Simulation summary

| Crystal | Space group | Theory | Volume [Å³/atom] | observed |
|---|---|---|---|---|
| monoclinic AgLaO$_{5}$Sb$_{2}$ | Pc, #7 | r2SCAN+rVV10 | 16.1 | - |
| SrPtAs2O5 | C2/c | r2SCAN+rVV10 | 15.4 | - |
| trigonal AsCaIMg | P$\bar{3}$m1, #164 | HSE06 hybrid DFT | 31.3 | - |
| NbO2 | P-4 | r2SCANh | 14.8 | NbO2 (I41/a): volume 11.69 Å³/atom (diffraction) |
| rhombohedral GeSi$_{2}$Sn | R32, #155 | r2SCAN meta-GGA | 25.1 | - |
| trigonal B$_{7}$Cl$_{6}$CoMnMo$_{4}$N$_{7}$NiS$_{8}$ | P3, #143 | r2SCAN+rVV10 | 16.2 | - |
| rhombohedral Bi$_{12}$Rh$_{3}$V | R$\bar{3}$, #148 | r2SCAN+rVV10 | 28.7 | - |
| monoclinic Pd$_{3}$Ru$_{2}$Sb$_{5}$ | P2$_{1}$/c, #14 | r2SCAN+rVV10 | 19.2 | - |